DFT results

- rutile-type ruthenium oxide, -2% (001) biaxial strain: MACE-MPA-0 (machine-learned potential) volume 11 Å³ per atom; vs experimental value: unstrained RuO2 (P42/mnm): volume 10.45 Å³/atom (diffraction)
- Hf₆Ga₂B (space group No. 123): MACE-MPA-0 (machine-learned potential) volume 19 Å³ per atom
- KRb₅Au₂Br₄ (space group No. 12): r2SCAN volume 41 Å³ per atom
- WMoSSe2Te (space group P3m1), +1% biaxial strain in the (0001) plane: rev-vdW-DF2 volume 21 Å³ per atom
- InAl5As3P3 (space group P3m1): r2SCAN volume 22 Å³ per atom
- CoPtNiSi₃ (space group No. 25), -3.6% axial strain in the [100] direction: r2SCAN+rVV10 volume 13 Å³ per atom
- Pb₆S₅Se (space group No. 12), -0.8% axial strain in the [100] direction: SevenNet-l3i5 (machine-learned potential) volume 28 Å³ per atom
- TaSn₂S₆ (space group No. 148): rVV10 volume 23 Å³ per atom